Calculated properties

- Pb2SSe (space group R-3m): PBE0 computed band gap E_g 1.31 eV; vs measured: PbS0.5Se0.5 (alloy, Fm-3m): band gap 0.33 eV (300 K)
- AgAuCl2 (space group P3m1): PBEsol (remark: doubtful) DOS near E_F (about ±0.2 eV) 0.227 states/eV per atom